MEAM (force field) gives CsCl-type MnNi a volume of 11.7 A^3/atom. When it is measured, the volume is 13.23 Å³/atom (diffraction). DFT-PBE gives tetragonal Li$_{2}$SrNb$_{2}$O$_{7}$ (lithium strontium niobium oxide) (I4/mmm, #139) (under uniaxial strain of +1.5% in the [001] direction, other dimensions fixed) a mean nearest-neighbour distance of 2.051 angstrom, a shortest center-to-vertex distance in the Li coordination polyhedron of 2.090 angstrom and a longest Li bond length in the first coordination shell of 2.090 angstrom. PBE+D3(BJ) gives trigonal Re$_{2}$SSe$_{3}$ (P3m1, #156) a volume of 18.3 A^3/atom. DFT-PBEsol predicts that rhombohedral NaLiNb$_{2}$O$_{6}$ (sodium lithium niobium oxide) (R3, #146) (+0.75% (11$\bar{2}$0) biaxial strain) has a lattice parameter c of 13.90 angstrom, a theoretical density of 4.516 g/cc, a mean nearest-neighbour distance of 1.955 angstrom, a shortest center-to-vertex distance in the Nb coordination polyhedron of 1.878 angstrom, a longest Nb bond length in the first coordination shell of 2.137 angstrom and a strain component in the direction normal to (11$\bar{2}$0) of -0.477 %. DFT (LDA) predicts that KRbSn2O3 (R-3m) (+1.6% biaxial strain in the (0001) plane) (remark: without LO-TO splitting) has a highest phonon wavenumber at q = 0 (without LO–TO splitting) of 693 cm⁻¹. DFT-PBEsol predicts that zincblende GaN (F$\bar{4}$3m, #216) has a Voigt-Reuss-Hill Poisson ratio ν$_{VRH}$ of 0.261, an empirical Vickers hardness estimate of 16.14 GPa, an aggregate compressional wave velocity V$_{P}$ of 7.355 km s⁻¹, a transverse acoustic velocity v$_{T}$ in polycrystalline form of 4.181 km s⁻¹ and a Debye temperature derived from elastic moduli of 615.4 K. When it is measured, the Knoop hardness is 1830 kgf/mm² (zincblende). When GaN (P63mc) is measured, the Poisson's ratio is 0.23 (biaxial strain, survey of literature data, x-ray lattice strain), the longitudinal speed of sound is 7.8 km/s (from the single-crystal elastic constants), the transverse speed of sound is 4.44 km/s (from the single-crystal elastic constants) and the Debye temperature is 592 K (calorimetric, T→0 limit from published cryogenic heat capacities). PBE+D3(BJ) predicts that trigonal PtVSSe$_{3}$ (P3m1, #156) has an E$_{f}$ of -0.50 eV/atom. PET-OMAD-S (machine-learned potential) predicts that rhombohedral AlGa$_{3}$O$_{6}$ (aluminum gallium oxide) (R3, #146) (+0.8% (10$\bar{1}$0) biaxial strain) has a total energy per atom referenced to zero strain of 1.443 meV atom⁻¹ and a mean in-plane normal stress in the tension-positive convention of 3.017 GPa. DFT-PBE predicts that orthorhombic Ga$_{3}$PBi$_{2}$ (Imm2, #44) has a volume of 28.7 A^3/atom. rigid-ion Morse (force field) gives MgZn4O5 (P63mc) a Debye temperature derived from elastic moduli of 396.8 K. PBE+D3(BJ) predicts that monoclinic MgSn$_{5}$O$_{6}$ (magnesium tin oxide) (Pm, #6) (P = 2.5 GPa) has a calculated energy gap of 0.66 eV. DFT-PBE predicts that rhombohedral Ag$_{2}$I$_{3}$ (silver iodide) (R$\bar{3}$c, #167) (P = 8 GPa) has a DOS within ~0.2 eV of E$_{F}$ of 0.805 states/eV per atom. r²SCAN+rVV10 predicts that Ge2Ga2O5 (P-3m1) has a directional harmonic mean hole mass ⟨1/m$_{h}$*⟩⁻¹ of 1.165 m₀. MACE-MPA-0 (machine-learned potential) gives orthorhombic Hf$_{3}$NbN$_{2}$ (hafnium niobium nitride) (Amm2, #38) an E$_{f}$ of -1.21 eV/atom. DFT (LDA) gives orthorhombic SnMgP$_{2}$C$_{2}$ (Pmm2, #25) (remark: doubtful: it relaxed to a cell whose proportions differ from the given one's by over 8%) a DOS within ~0.2 eV of E$_{F}$ of 0.331 states/eV per atom. GFN1-xTB (tight binding) predicts that trigonal In$_{6}$PAs$_{5}$ (P3m1, #156) (+1.2% (0001) biaxial strain) has a total energy per atom referenced to zero strain of 2.024 meV atom⁻¹ and a mean in-plane normal stress in the tension-positive convention of 0.966 GPa. DFT-r2SCAN predicts that monoclinic CoNi$_{3}$Si$_{8}$ (cobalt nickel silicide) (C2/m, #12) (uniaxial strain ε = +1.5% along [010]) has a DOS within ~0.4 eV of E$_{F}$ of 0.165 states/eV per atom. PBE+U gives Sr4Mn2O7 (Cmce) a volume of 14.7 A^3/atom. SevenNet-0 (machine-learned potential) predicts that orthorhombic intermetallic TaNb$_{3}$Co$_{12}$ (Pmm2, #25) (uniaxial strain ε = -3.6% along [010]) has a volume of 12.0 A^3/atom. DFT-PBEsol gives trigonal LaYO$_{3}$ (lanthanum yttrium oxide) (P$\bar{3}$m1, #164) (-1.5% (0001) biaxial strain) a total energy per atom referenced to zero strain of 5.670 meV atom⁻¹ and a mean in-plane normal stress in the tension-positive convention of -4.084 GPa. DFT-PBE gives LaPd2As2 (I4/mmm) (+2% biaxial strain in the (001) plane) a DOS within ~0.2 eV of E$_{F}$ of 0.338 states/eV per atom, a total energy per atom referenced to zero strain of 4.952 meV atom⁻¹ and a mean in-plane normal stress in the tension-positive convention of 1.968 GPa. rigid-ion Morse (force field) predicts that cubic BaZrO3 (Pm-3m) (+1.6% uniaxial strain along [111]) has a volume of 14.9 A^3/atom. In experiments on unstrained BaZrO3 (Pm-3m), the volume is 14.73 Å³/atom (diffraction). DFT (LDA) predicts that a 2D form of ZrSeTe (isotropic in-plane strain of -1%) has a WF of 5.14 eV. DFT-PBEsol predicts that trigonal GaAl$_{2}$N$_{3}$ (gallium aluminum nitride) (P3m1, #156) (under uniaxial strain of +3% in the [0001] direction, other dimensions fixed) has a total energy per atom referenced to zero strain of 12.21 meV atom⁻¹ and a uniaxial normal stress (compression negative) of 12.05 GPa. DFT-PBEsol predicts that hexagonal intermetallic MoPb$_{2}$ (P6$_{2}$22, #180) has a c$_{44}$ of 46.58 GPa, a Voigt-Reuss-Hill Poisson ratio ν$_{VRH}$ of 0.307, an aggregate compressional wave velocity V$_{P}$ of 3.572 km s⁻¹, a transverse acoustic velocity v$_{T}$ in polycrystalline form of 1.885 km s⁻¹ and a Debye temperature derived from elastic moduli of 225.5 K. DFT-PBEsol gives rhombohedral ZnGeN$_{2}$ (R3m, #160) a Hill shear modulus of 77.83 GPa, a VRH Young's modulus of 201.4 GPa, a c$_{11}$ of 285.8 GPa, a c$_{12}$ of 120.7 GPa, a c$_{13}$ of 83.79 GPa and a c$_{33}$ of 317.9 GPa. DFT-PBEsol gives BeMnSeS (Pmm2) (remark: not the ground state) a volume of 18.9 A^3/atom. DFT-r2SCAN gives hexagonal Fe$_{3}$Ge$_{2}$ (iron germanide) (P$\bar{6}$m2, #187) (remark: doubtful) a Hill shear modulus of 53.06 GPa, a VRH Young's modulus of 141.1 GPa, a c$_{11}$ of 230.0 GPa, a c$_{12}$ of 124.5 GPa, a c$_{13}$ of 61.59 GPa and a c$_{33}$ of 285.1 GPa. WC gives tetragonal SnO$_{2}$ (tin oxide) (P4$_{2}$/nmc, #137) a volume of 11.6 A^3/atom. Measurements on SnO2 (P42/mnm) find a volume of 11.97 Å³/atom (diffraction). DFT-PBE predicts that monoclinic ScLaSi$_{2}$O$_{7}$ (C2, #5) (P = 16 GPa) (remark: doubtful) has a directional harmonic mean hole mass ⟨1/m$_{h}$*⟩⁻¹ of 1.716 m₀. DFT-PBEsol predicts that face-centered cubic Ni (moments aligned ferromagnetically) has a magnetization M of 0.62 μB per atom. As measured, Ni (fcc, Fm-3m) has a saturation moment per atom of 0.61 μB. DFT-PBEsol predicts that a 2D form of WMo$_{3}$O$_{12}$ (tungsten molybdenum oxide) (ε$_{yy}$ = +2%, other strain components zero, y in-plane and ⊥ shortest lattice vector) (remark: doubtful) has an electron affinity of 8.00 eV.